compound, symmetry, system, measured, functional, remark, result
orthorhombic InOF, Fddd, -, -, PBEsol, -, distance from F to its farthest first-shell neighbor 2.137 angstrom
PbSnS2, P4/mmm, -, -, PBE, doubtful, Hill shear modulus 30.65 GPa; Hill Young's modulus EH 77.23 GPa; elastic constant C11 92.16 GPa; elastic constant C12 51.95 GPa; elastic constant C13 16.31 GPa; elastic constant C33 129.5 GPa
cubic BaZrO3, Pm-3m, -, "smallest direct gap = 5.3 eV (cubic perovskite, Gamma-Gamma)", PBE0@PBE, -, theoretical smallest direct gap 6.017 eV
trigonal Ga2InN3, P-3m1, +1% axial strain in the [11-20] direction, -, GFN1-xTB (tight binding), -, energy relative to the unstrained structure 0.586 meV per atom; uniaxial tensile stress (negative in compression) 1.574 GPa
tetragonal Ga3NAs2, I-4m2, -, -, PBE+D3(BJ), -, cell volume per atom 19.0 Å3/atom
trigonal Sn2CGe, P3m1, -, -, r2SCAN, -, theoretical energy gap 0.00 eV
spinel CdIn2O4, -, "-3% equibiaxial strain in (110), other strain components zero", -, LDA (VWN), -, theoretical energy gap 0.97 eV
ZrNCl, R-3m, at 4.5 GPa, "ZrNCl (R-3m) at ambient pressure: electronic permittivity = 5 (in the basal plane, optical reflectivity)", PBE+D3(BJ), -, "lowest zone-center optical phonon frequency (negative if imaginary) 133.9 cm⁻¹; average electronic part of the relative permittivity 6.022; n_avg (long-wavelength limit, mean over directions) 2.454; double refraction (ne − no) -0.388"
HfSTe, -, "atomically thin sheet, biaxial in-plane strain ε = -0.5%", -, PBE, -, lowest zone-center optical phonon frequency (negative if imaginary) 85.98 cm⁻¹
trigonal TaSnSe4, P-3m1, -, -, PBE+D3(BJ), -, E_f -0.52 eV atom⁻¹
Zn2SSe, P3m1, +2.25% biaxial strain in the (0001) plane, -, Stillinger-Weber (force field), -, cell volume per atom 22.0 Å3/atom
Sn2GeSi2, R3m, +1% biaxial strain in the (0001) plane, -, LDA, -, cell volume per atom 25.5 Å3/atom
CuCl2, -, "atomically thin sheet, ΔL/L0 = +3% along the in-plane direction orthogonal to a shortest lattice vector, other dimensions clamped", -, PBEsol+U, doubtful: it relaxed to a cell whose proportions differ from the given one's by over 8%, net magnetic moment μ 0.33 Bohr magnetons per atom
Ga, Cmce, "-2.4% uniaxial strain along [010], other dimensions held", unstrained Ga (Cmce): highest zone-centre phonon = 246 cm⁻¹ (Raman scattering), MACE-MPA-0 (machine-learned potential), without LO-TO splitting, ω_max(Γ) 209 cm⁻¹
rhombohedral PbSiSe3, R3m, (0001)-plane biaxial strain: -0.8%, -, rev-vdW-DF2, -, density of states within about 0.2 eV of the Fermi energy 0.214 states/eV per atom; energy relative to the unstrained structure 1.046 meV per atom; mean biaxial stress (tension positive) -0.860 GPa
trigonal In2GaN3, P3m1, -, -, r2SCAN, -, cell volume per atom 14.2 Å3/atom
tetragonal WSe3, P4/ncc, -, -, PBE, doubtful, cell volume per atom 32.8 Å3/atom
trigonal ZnSiN2, P3m1, -, -, PBEsol, -, electron effective mass 0.23 m0
pyrochlore Sc2Mn2O7, -, -, a = 9.586 Å, PBE+U, -, lattice parameter a 9.702 angstrom
Fe3Si, Fm-3m, at 20 GPa, Fe3Si (Fm-3m) at ambient pressure: net moment = 1.2 μB/atom (roughly), PBE, -, net magnetic moment μ 1.09 Bohr magnetons per atom
monoclinic ordered Ga1.5Al0.5O3, Cm, pressure: 12 GPa, -, PBEsol, -, lattice parameter a 11.76 angstrom; cell length b 2.953 angstrom; c 5.710 angstrom; ρ 5.737 g cm⁻³; ⟨dNN⟩ 1.826 angstrom; shortest Ga–X distance (X in the first shell) 1.807 angstrom
IrCo5, Amm2, -, -, vdW-DF, -, density of states within about 0.2 eV of the Fermi energy 1.100 states/eV per atom; spin polarization P close to the Fermi level -26.73 %; maximum atom-resolved spin moment 1.724 μ_B
rhombohedral In4GaP3As2, R3m, -, -, PBE, -, cell volume per atom 26.8 Å3/atom
ScSnSbS4, -, atomically thin sheet, -, r2SCAN, -, harmonic average of the effective mass of holes over crystal directions 0.336 m0
trigonal WMoSSe3, P3m1, (0001)-plane biaxial strain: +1%, -, PBE0@PBE, -, theoretical energy gap 1.81 eV
tetragonal Li6SiWSe8, P-42m, -, -, r2SCAN, -, density of states within about 0.4 eV of the Fermi energy 0.445 states/eV per atom
tetragonal RbK3Cr2F12, P-4m2, -, -, PBE+U, -, lattice parameter a 6.069 angstrom; c 8.315 angstrom
orthorhombic TiIrCoAl, Pmmm, -, -, PBE, doubtful: it includes the strain energy of another functional's geometry, E_f -0.71 eV atom⁻¹
trigonal ordered Si0.5Ge0.5, P-3m1, (0001)-plane biaxial strain: -1.2%, -, PET-OMat-S (machine-learned potential), -, lowest zone-center optical phonon frequency (negative if imaginary) 56.24 cm⁻¹
Ti3W3Sb2, R32, -, -, PBEsol, -, cell volume per atom 16.4 Å3/atom
orthorhombic Rb2Ni3S4, Fmmm, -0.75% axial strain in the [010] direction, -, vdW-DF-cx, -, cell volume per atom 21.0 Å3/atom
MnFe2Ni3, P4/mmm, "+1.6% biaxial strain in the (001) plane, other dimensions held", -, LDA, -, ⟨dNN⟩ 2.430 angstrom; shortest Fe–X distance (X in the first shell) 2.430 angstrom; distance from Fe to its farthest first-shell neighbor 2.495 angstrom